DFT (PBE) run on NaCl-type AsZr finished: DOS near E_F (about ±0.2 eV) = 0.504 states/eV per atom, average electron speed at the Fermi level = 7.314 10⁵ m/s, G_H = 58.90 GPa, aggregate Young's modulus Y (VRH) = 151.7 GPa, elastic stiffness c11 = 291.5 GPa, elastic stiffness c12 = 33.19 GPa
DFT (PBEsol) run on delta-NTi, under uniaxial strain of -1.5% in the [001] direction finished: atomic volume = 9.2 Å^3/atom; vs expt.: unstrained NTi (Fm-3m): volume = 9.49 Å³/atom (diffraction)
DFT (PBE) run on AlIn₃N₆Sc₂ [Amm2] (remark: doubtful: it includes the strain energy of another functional's geometry) finished: formation energy per atom = -0.55 eV/atom
PET-MAD-S 1.6 (machine-learned potential) run on Al₃In₄P₇ [R3m] finished: lowest zone-center optical phonon frequency (negative if imaginary) = 34.12 cm⁻¹